Calculated properties

| crystal | space group | system | functional | remark | result | experiment |
|---|---|---|---|---|---|---|
| In$_3$Al$_2$GaN$_6$ | C2/m | - | r2SCAN | - | hole mass (harmonic mean over directions) 0.584 m_e; shear modulus (Hill average) 129.5 GPa; Young's modulus (Hill average) 324.4 GPa; highest zone-centre vibration of the computed cell 622.2 cm⁻¹ | - |
| SSb2SeTe | R3m | two-dimensional (2D) nanosheet, 2 ML | PBE+D3(BJ) | - | hole mass (harmonic mean over directions) 0.355 m_e | - |
| CdGa$_2$S$_4$ | C2 | - | PBEsol | - | hole mass (harmonic mean over directions) 0.446 m_e | CdGa2S4 (I-4): hole mass 0.59 m_e (single crystal, 10 K, analysis of measured exciton spectra) |
| K2TlLi3I3Br3 | Cm | - | PBE | - | hole mass (harmonic mean over directions) 0.925 m_e | - |
| ScGaAlInO$_6$ | R3 | - | PBE | doubtful | hole mass (harmonic mean over directions) 2.598 m_e | - |
| InGaAlP$_3$ | Imm2 | - | PBEsol | - | hole mass (harmonic mean over directions) 0.232 m_e; shear modulus (Hill average) 41.98 GPa; Young's modulus (Hill average) 107.0 GPa | - |
| PtZnO2 | P4/nmm | sheet, 3 layers | PBE | - | hole mass (harmonic mean over directions) 1.372 m_e | - |
| ZnSiN$_2$ | P3m1 | - | PBEsol+U | doubtful | hole mass (harmonic mean over directions) 0.672 m_e | - |
| skippenite (Bi$_2$Se$_2$Te) | - | 2D form, 2 layers | PBE+D3(BJ) | - | hole mass (harmonic mean over directions) 0.291 m_e | - |
| Te$_7$Se$_2$ | P1 | - | PBE | - | hole mass (harmonic mean over directions) 0.205 m_e | - |
| SiO$_2$ | P6$_3$22 | - | PBE | - | hole mass (harmonic mean over directions) 1.719 m_e | - |
| ZnCdHg$_{10}$Te$_{12}$ | P1 | - | rev-vdW-DF2 | - | hole mass (harmonic mean over directions) 0.586 m_e; energy of mixing from CdHg5Te6 and ZnHg5Te6 in the P1 structure 0.574 meV/atom | - |